DFT results

Crystal & Space group & Case & Functional & Remark & Result & lab value \\
\hline
Hf$_{2}$O$_{9}$Pb$_{3}$Zr & Cm & - & DFT (PBEsol) & - & cell volume per atom 14.3 Å³ per atom & - \\
LaLuO3 & P21/m & (010) surface, 5.6 Å film & DFT (PBE) & - & VBM depth below vacuum 3.87 eV & - \\
AlAs$_{4}$Ga$_{3}$ & P$\bar{4}$m2 & Fe on the Ga site (site 2 of 2), +1% (001) epitaxial strain, dopant fraction 1/12 & DFT (PBEsol) & - & a-axis lattice constant 4.066 angstrom; c-axis lattice parameter 11.12 angstrom; average distance from the dopant site to its 4 nearest neighbors 2.369 angstrom; lattice volume change on a per-atom basis -0.245 % & - \\
monoclinic MgO$_{4}$W(0 0 1) slab & - & 9.9 Å thick film & DFT (r2SCAN) & - & CBM depth below vacuum 3.94 eV & - \\
SiC & P63/mmc & (10-10) surface, 7.5 Å film & DFT (PBE) & - & E$_{surf}$ 2.92 J/m^2 & SiC (phase not stated): mean surface energy = 2.8 J/m² (ceramic) \\
GaP & - & (110)-oriented slab, approx. thickness 10 Å, As instead of the outermost P & DFT (PBEsol) & - & CBM depth below vacuum 4.29 eV & - \\
CSi$_{9}$ & R3m & - & GFN1-xTB (tight binding) & - & N(E) within ~0.4 eV of E$_{F}$ 0.090 states/eV per atom & - \\
MgTe & P6$_{3}$mc & - & PBE0@PBE & - & computed band gap E$_{g}$ 3.80 eV & MgTe (F-43m): band gap = 3.6 eV \\
Br$_{2}$PRbTi & P$\bar{6}$m2 & neutral Br-on-P antisite, 35-atom cell, chemical potentials of the pure elements & SevenNet-l3i5 (machine-learned potential) & - & formation energy -1.03 eV & - \\
orthorhombic Cu$_{2}$GeSe$_{3}$(0 1 0) slab & - & 11.9 Å thick film & DFT (PBE) & - & electron work function 4.77 eV & - \\
Ni$_{3}$Pd & - & (111)-oriented slab, approx. thickness 8 Å, Co instead of the outermost Ni & DFT (PBEsol) & doubtful & magnetic moment per atom 1.05 μB/atom & - \\
body-centered tetragonal OZn(1 1 0) slab & - & 5.9 Å thick film & DFT (r2SCAN) & - & E$_{surf}$ 1.08 J/m^2 & - \\
GeSi$_{7}$ & P1 & neutral Si vacancy defect (site 3 of 7), 32-atom host supercell & DFT (PBEsol) & - & average outward relaxation of the first-neighbor shell around the defect -0.571 angstrom; maximum host-atom displacement Δr$_{max}$ 2.005 angstrom & - \\
In2NAs & P3m1 & (11-20) surface, 5.8 Å film & PBE+D3(BJ) & doubtful: it includes the strain energy of another functional's geometry & E$_{surf}$ 0.60 J/m^2 & - \\
SrCa6Pb & P4/mmm & neutral Ca interstitial, 32-atom cell, from the pure elements & DFT (PBE) & doubtful: it includes the strain energy of another functional's geometry & formation energy 2.20 eV & - \\
Al$_{4}$CuRh(1 0 0) slab & I422 & 6.0 Å thick film & DFT (PBEsol) & - & E$_{surf}$ 1.77 J/m^2 & - \\